DFT results

Calculations on GeHf (P63/mmc) (started as NiAs type) with AM05 yield a formation energy per atom of -0.51 eV per atom. Calculations on GePRu2Sr (I4mm) with DFT (r2SCAN) yield a volume of 18.4 Å^3/atom. With hybrid DFT (HSE06), we obtain for SrHg2Al2 (I4/mmm) a minimum optical phonon frequency ω_min at the Γ point (imaginary modes negative) of 52.64 cm^-1. Calculations on SbTe5 (P2/m) (+1% biaxial strain in the (001) plane) with DFT (PBEsol) yield a density of states within about 0.2 eV of the Fermi energy of 0.513 states/eV per atom, an E_strained − E_unstrained of 0.659 meV/atom and a mean in-plane stress (negative in compression) of 0.321 GPa. With DFT (PBEsol), we obtain for InAlS3 (R3c) a volume of 19.2 Å^3/atom. With HSE06+D3(BJ), we obtain for NbPt3S6Se2 (P3m1) a formation energy per atom of -0.65 eV per atom. With MACE-MPA-0 (machine-learned potential), we obtain for NiAs-type STi (-2.4% biaxial strain in the (10-10) plane, other dimensions held) an E_strained − E_unstrained of 26.59 meV/atom and a mean in-plane stress (negative in compression) of -12.70 GPa. Calculations on LaNbS4 (C2/c) with DFT (PBEsol) (remark: doubtful) yield a hole conductivity effective mass (directional harmonic mean) of 0.395 mₑ. With DFT (PBEsol), we obtain for TaW (Fd-3m) (remark: doubtful: two programs disagree under PBEsol) a λ_e-ph of 0.368. Experimentally, AlCuTe2 (I-42d) at ambient pressure has a band gap of 2.06 eV. Calculations on AlCuTe2 (Pm) (at 1 GPa) with DD-PBE0 yield a theoretical energy gap of 1.28 eV. Calculations on TaNbCo4Al6 (I4/mmm) (+1% biaxial strain in the (100) plane, other dimensions held) with PET-OMAD-S (machine-learned potential) (remark: without LO-TO splitting) yield a top zone-centre optical mode of 376 cm^-1. As measured, Ag2BaS2 (P-3m1) has a volume of 23.97 Å³/atom (diffraction). With DFT (r2SCAN), we obtain for Ag2BaS2 (I4/mmm) a volume of 22.9 Å^3/atom. With DD-r²SCANH, we obtain for NaSr2InI2Br4 (P1) a theoretical smallest direct gap of 5.333 eV. Calculations on AlN2Sc (I41/amd) (-0.75% biaxial strain in the (001) plane) with DFT (PBEsol) yield a theoretical energy gap of 0.84 eV. With DFT (PBEsol), we obtain for N6TiZr5 (P4/mmm) a ρ_ab (phonon-limited, 300 K) of 19.11 μΩ cm, a c-axis ρ_e-ph at 300 K of 19.33 μΩ cm, a λ_e-ph of 0.935 and a mean free path of electrons at 300 K of 4.316 nm. With DFT (PBEsol), we obtain for AgBr2Cs3 (I4/mmm) a formation energy per atom of -1.17 eV per atom.